| Crystal | Symmetry | System | Method | Remark | Result | expt. |
|---|---|---|---|---|---|---|
| NiAu | C2/m | -3% biaxial strain in the (100) plane, other dimensions held | PBEsol | - | magnetic moment per atom 0.14 μB per atom | - |
| ordered Mg₀.₅Cd₀.₅S | No. 160 | under biaxial strain of -3% in the (101̄0) plane | PBEsol | - | unit-cell edge length c 19.23 Å; mass density 3.629 g/cm^3; mean nearest-neighbour distance 2.440 Å; d_min(Cd–first shell) 2.496 Å; longest Cd bond length in the first coordination shell 2.503 Å; strain along the (101̄0) plane normal 3.337 % | - |
| SrH4O3 | Pmc21 | +1.6% biaxial strain in the (100) plane | PBE+D3(BJ) | - | effective mass of electrons 0.48 m0 | - |
| GeSn₄C | No. 156 | - | PET-OMAD-S (machine-learned potential) | - | single-crystal elastic constant C44 16.94 GPa; ν_H 0.357; theoretical Vickers hardness (H_v, empirical model) 2.591 GPa; longitudinal sound velocity v_l (polycrystalline) 3.579 km s⁻¹; polycrystalline transverse sound velocity 1.687 km s⁻¹; Debye temperature Θ_D from the average sound velocity 191.6 K | - |
| CrGe₂S₃ | No. 71 | ε_[001] = +2.4%, uniaxial | PBEsol | - | cell volume per atom 17.9 Å³ per atom | - |
| LiCrNbO₄ | No. 74 | - | LDA | - | E_f -2.52 eV/atom | - |
| pyrolusite (MnO₂) | - | under biaxial strain of -1% in the (001) plane | PBEsol | - | magnetic moment per atom 0.00 μB per atom | - |
| ordered Sn₀.₅Si₀.₅O₂ | No. 164 | - | r²SCAN | doubtful | E_f -2.02 eV/atom | - |
| Sn3V2O8 | - | sheet, +2.4% biaxial strain in its plane | revPBE | - | ionization potential (IP) 5.48 eV | - |
| InGaO3 | R3c | +0.8% uniaxial strain along [11-20] | PBEsol | - | computed min. direct gap 1.739 eV | unstrained InGaO3 (β-Ga2O3 type, C2/m): band gap 3.3 eV (approximate) |
| CoRu2Ni | Cm | - | LDA (VWN) | - | magnetic moment per atom 0.20 μB per atom | - |
| TiCrO₄ | No. 31 | +1.5% [010]/[001] shear strain | PBEsol | - | DOS within ~0.4 eV of E_F 0.195 states/eV per atom; spin polarisation in the vicinity of the Fermi level 99.77 %; largest local spin magnetic moment μ_spin 1.634 μ_B; total energy per atom referenced to zero strain 0.282 meV per atom; shear stress τ 0.579 GPa | - |
| TaWC₂ | No. 227 | - | PBEsol | doubtful: it includes the strain energy of another functional's geometry | E_f -0.24 eV/atom | - |
| powellite (CaMoO₄) | - | - | HSE06@PBE | - | computed band gap 5.23 eV | band gap 4.5 eV (tetragonal scheelite, single crystal, optical absorption) |
| Ta₃VC₄ | No. 47 | - | r²SCAN | - | E_f -0.66 eV/atom | - |
| Ba2TiSnO6 | P4/mmm | +3% biaxial strain in the (110) plane | PBEsol | - | cell volume per atom 13.9 Å³ per atom | - |
| PbSiSe₂Te | - | sheet | r²SCAN | doubtful: it includes the strain energy of another functional's geometry | E_f -0.18 eV/atom | - |
| Pt₃PdGeSi₃ | No. 6 | under 16 GPa | r²SCAN | - | computed band gap 0.00 eV | - |
| AlN | No. 187 | - | rev-vdW-DF2 | - | cell volume per atom 12.0 Å³ per atom | AlN (P63mc): volume 10.43 Å³/atom (diffraction) |
| B₃N₂P | No. 44 | +1.6% uniaxial deformation along [100], cell otherwise fixed | r²SCAN | - | effective mass of electrons 0.34 m0 | - |
| InAl₅N₆ | No. 156 | +5.4% [0001]/[112̄0] shear strain | PBEsol | - | direction-averaged hole mass m_h (harmonic mean) 0.859 m0; total energy per atom referenced to zero strain 8.770 meV per atom; shear stress τ 4.608 GPa | - |
| VSnS₄ | No. 10 | under biaxial strain of -1.5% in the (100) plane | PBE+D3(BJ) | not the ground state | cell volume per atom 19.2 Å³ per atom | - |
| W₂CuPt | No. 25 | - | r²SCAN | - | E_f 0.06 eV/atom | - |
| HfZrO4 | I41/a | - | SevenNet-l3i5 (machine-learned potential) | - | relative energy E_rel (reference: I4̄m2 structure) 41.85 meV per atom | - |